DFT results

Q: What does r2SCAN give for BaNd2O4 [Pnma]?
A: The volumetric mass density is 6.76 g/cc and the signed distance to the hull of all other phases (positive above) is -21 meV per atom.

Q: What does the study of a defect (r2SCAN+rVV10, against HSE06's band edges) give for Cr replacing Sb in ordered Sb2Se2.25S0.75 [P-1]?
A: The defect formation energy (DFE) with E_F at the center of the band gap, under defect-favoring growth conditions is 1.14 eV.

Q: What does r2SCAN+rVV10 give for the (001) surface of ordered CdSiSb0.5P1.5 [C2]?
A: The E_surf is 0.77 J/m².

Task: estimate the r2SCAN+rVV10 result for Pt4Sn5 [P63/mmc].
Answer: bulk elastic modulus 136 GPa

Q: What does r2SCAN+rVV10 give for Co2PdNb4Se12 [C2/m]?
A: The formation energy is -0.79 eV per atom.

Task: estimate the r2SCAN result for Ni2Zn5 [P4/mbm].
Answer: energy of adsorption of OH (r²SCAN meta-GGA) -0.80 eV, DFT-r2SCAN adsorption energy of atomic chlorine -1.58 eV and r²SCAN adsorption energy difference ΔE_Cl − ΔE_OH -0.785 eV

Q: What does r2SCAN, against HSE06's band edges give for an Ag interstitial defect in Ca2Ta2O7 [Fd-3m]?
A: The donor level below the CBM is 0.36 eV and the deepest defect level measured from the nearest band edge is 0.36 eV.

Task: estimate the RPBE result for the (11-21) surface of C40 NbSi2 [P6222] (remark: on (11−21), N next to Nb, H to Nb and Si).
Answer: RPBE activation energy for NH3 dissociation from the gas phase 0.26 eV, dissociation barrier of adsorbed NH3 (RPBE) 1.24 eV, transition-state energy E_TS for dissociative adsorption of NH3 with the RPBE functional 0.255 eV and RPBE dissociative adsorption energy of NH3 (adjacent fragments) -0.52 eV

Task: estimate the r2SCAN result for In24VSi11S36 [P1].
Answer: volume per atom 26.7 Å³/atom

Task: estimate the r2SCAN result for the (110) surface of Ca3ZnO [Pm-3m].
Answer: workfunction 2.66 eV

Task: estimate the optB86b-vdW result for Sr3Ir [Cmcm].
Answer: volumetric mass density 5.42 g/cc, signed distance to the hull of all other phases (positive above) 4 meV per atom and Fermi-level density of states 0.64 per eV per atom

Task: estimate the HSE06 result for Ba8W7N24Te [P1].
Answer: formation energy -0.47 eV per atom

Q: What does r2SCAN give for Fe3Co4 [I4/mmm]?
A: The maximum local magnetic moment is 3.06 μ_B, the spontaneous magnetization is 2.35 T, the magnitude of the spin polarization at the Fermi level is 26 % and the energy of the lowest non-ferromagnetic order relative to the ferromagnetic state is 93 meV per magnetic atom.

Q: What does r2SCAN give for Sr4V4O11 [Pm]?
A: The calculated electronic band gap is 0.00 eV.

Task: estimate the r2SCAN result for a neutral As vacancy in B1 YAs (under arsenic-rich conditions).
Answer: defect formation enthalpy ΔH_f 3.64 eV

Task: estimate the RPBE result for the (001) surface of scheelite-type CaWO4 (remark: relaxed again to a volume 8% larger than its try's).
Answer: RPBE adsorption energy of H 1.35 eV

Q: What does r2SCAN+U give for the (110) surface of Rb2KFeF6 [Fm-3m]?
A: The E_surf is 0.39 J/m².

Q: What does r2SCAN+rVV10 give for a neutral In vacancy in RbInTe [P63mc]?
A: The total magnetic moment change ΔM upon vacancy formation is 0.00 μ_B.

In the lab, FeTiO3 (R-3) shows a volume of 10.53 Å³/atom (diffraction).
Q: What does r2SCAN+U+rVV10 give for FeTiO3 [P-1]?
A: The volume per atom is 10.5 Å³/atom.

Q: What does r2SCAN give for the (100) surface of TlMg16Ga7P8N32 [Cm]?
A: The E_surf is 1.55 J/m².

Q: What does r2SCAN+rVV10, against HSE06's band edges give for As replacing Te in ordered Cd0.875Zn0.125Te [F-43m]?
A: The acceptor level above the VBM is 0.15 eV, the deepest defect level measured from the nearest band edge is 0.15 eV, the photon energy ħω_max at the maximum of the defect emission band is 1.39 eV and the classical barrier for nonradiative carrier capture is 7.90 eV.

Q: What does r2SCAN give for the (11-24) surface of SrPdSi [P63/mmc]?
A: The workfunction is 3.32 eV.

Q: What does r2SCAN+rVV10 give for Cs4CaF6 [R-3c]?
A: The volume per atom is 22.9 Å³/atom.

Task: estimate the r2SCAN+rVV10 result for a neutral Se vacancy in RbBi4Se7 [C2/m] (under selenium-rich conditions).
Answer: defect formation enthalpy ΔH_f 0.68 eV